DFT results

compound; symmetry; system; observed; method; remark; result
TaMoS4; P-6m2, hexagonal; +3.6% isotropic strain within the (0001) plane; -; PBE+D3(BJ); -; cell volume per atom 19.2 Å³/atom
B2 nickel monoaluminide; Pm-3m, cubic; -; C44 = 112.1 GPa (B2), Poisson's ratio = 0.307; DFT-PBEsol; -; "second-order elastic constant C44 128.8 GPa; ν (Hill average) 0.301; longitudinal wave velocity of the polycrystalline aggregate 6.757 km/s; polycrystalline shear wave velocity 3.606 km/s; θD^el 526.6 K"
Pt8Ge3Si; Pmm2, orthorhombic; -; -; MACE-MPA-0 (machine-learned potential); doubtful: it relaxed to a cell whose proportions differ from the given one's by over 8%; cell volume per atom 15.5 Å³/atom
TlBiSeTe; R3m; -2% biaxial strain in the (0001) plane; -; GW (G0W0@PBE); -; calculated direct band gap 0.549 eV
Sn3Ge5; Pm; +1% biaxial strain in the (001) plane, other dimensions held; -; DFT-r2SCAN; -; "average nearest-neighbour interatomic distance 2.577 angstrom; minimum first-shell coordination distance d_min of Sn 2.612 angstrom; longest Sn–neighbour distance in the first coordination sphere 2.755 angstrom"
AgGaSeTe; I212121, orthorhombic; -; -; PBEsol+D3; -; cell volume per atom 26.7 Å³/atom
LiLaVO4; P4/nmm, tetragonal; opposite spins on successive (100) layers; -; DFT-PBE; doubtful; electronic DOS in a window of about ±0.4 eV centered on the Fermi energy 0.412 states/eV per atom
FeCo4; I4/mmm, tetragonal; ε_[100] = +2%, uniaxial; unstrained Fe0.2Co0.8 (alloy): saturation moment per atom = 1.95 μB; DFT-PBEsol; -; net magnetic moment μ 1.77 μB per atom
rock-salt ScP; Fm-3m; -; -; PW91; -; electronic density of states at the Fermi level N(EF) 0.126 states/eV per atom
Hf2Se3S; -; sheet; -; DFT-PBEsol; -; VBM depth below vacuum 5.57 eV
Mo3InSe3; P63/m, hexagonal; lattice fixed to that of Mo3InTe3; unstrained Mo3InSe3 (P63/m): band gap = 0 eV (a metal, no gap); DFT (LDA); -; calculated Eg 0.00 eV
orthorhombic SiSe2; Ibam; -0.75% biaxial strain in the (001) plane; unstrained SiSe2 (bulk chain structure of edge-sharing tetrahedra, Ibam): highest zone-centre phonon = 515 cm⁻¹ (Raman); CHGNet 0.3.0+D3(BJ) (machine-learned potential); without LO-TO splitting; maximum zone-center phonon frequency (no LO-TO splitting) 433 cm-1
Ti4S7Se; R3m; on the lattice of Ge4S7Se; -; DFT-PBE; -; "average nearest-neighbour interatomic distance 2.404 angstrom; Ti-site bond length averaged over the 6 nearest neighbours 2.462 angstrom"
WSSe; -; 2D sheet; -; DFT-PBEsol; -; calculated Eg 1.71 eV
CdMnSe2; Cm, monoclinic; ε_[001] = +0.75%, uniaxial; -; DFT-PBEsol; -; net magnetic moment μ 0.00 μB per atom
W2TeO9; Cmmm, orthorhombic; -; -; DFT-PBEsol; -; cell volume per atom 14.9 Å³/atom
cotunnite-type zirconia; Pnma, orthorhombic; -; ZrO2 (P21/c): volume = 11.72 Å³/atom (diffraction); rigid-ion Morse (force field); -; cell volume per atom 10.4 Å³/atom
WS3; P4/ncc; -; -; DFT-PBE; doubtful; lattice parameter c 13.00 angstrom
Ta3Si5Ge8; Pmm2; -; -; DFT-PBE; -; formation energy from the elements 0.46 eV per atom
Ca3BaO; Pm-3m, cubic; -; -; PBE+D3; without LO-TO splitting; maximum zone-center phonon frequency (no LO-TO splitting) 213 cm-1
Zr3Si3N8; P-6, hexagonal; -; -; MACE-MPA-0 (machine-learned potential); -; cell volume per atom 13.5 Å³/atom
NiAgCuAl; F-43m, cubic; -; -; DFT-PBE; without LO-TO splitting; maximum zone-center phonon frequency (no LO-TO splitting) 270 cm-1
GaAlO3; R3c, rhombohedral; lattice fixed to that of InAlO3; GaAlO3 (alloy, R-3c): band gap = 6.45 eV (film, XPS energy-loss onset); DFT-HSE06; -; calculated direct band gap 4.438 eV
palladium disulfide; Pa-3, cubic; lattice fixed to that of PdSe2; -; DFT-PBE; -; electronic DOS in a window of about ±0.4 eV centered on the Fermi energy 0.633 states/eV per atom
CSnO4; C2, monoclinic; -; -; DFT-PBEsol; -; formation energy from the elements -1.13 eV per atom
Al2B3N4Sb; Cm, monoclinic; at p = 4.5 GPa; -; rev-vdW-DF2; -; cell volume per atom 11.2 Å³/atom
SrCaMn4O8; Immm, orthorhombic; -; -; DFT-r2SCAN; -; net magnetic moment μ 0.00 μB per atom
Ti3Hf2W3Si8; Pmm2, orthorhombic; -; -; PET-OMat-S (machine-learned potential); -; lowest q = 0 optical phonon frequency ν_opt (minus sign if imaginary) 47.87 cm-1
SnCdSe2; P4/mmm, tetragonal; ε_[001] = -1.2%, uniaxial; -; MS2; -; cell volume per atom 24.3 Å³/atom
NbMoAl4; F222; -; -; DFT-PBE; -; "crystallographic density Dx 5.090 g/cm³; average nearest-neighbour interatomic distance 2.696 angstrom; length of lattice vector a 5.034 angstrom; b lattice parameter 8.429 angstrom; lattice parameter c 9.127 angstrom; Nb-site bond length averaged over the 10 nearest neighbours 2.793 angstrom"
ZrSnSe4; Imma; -; -; DFT-PBEsol; -; cell volume per atom 26.6 Å³/atom
Mg3Zn2CdS3Se3; P31m; -1.2% uniaxial strain along [0001]; -; PET-OMAD-S (machine-learned potential); -; "strain-induced change in total energy 0.741 meV/atom; longitudinal stress in uniaxial tension (+) or compression (−) -0.802 GPa"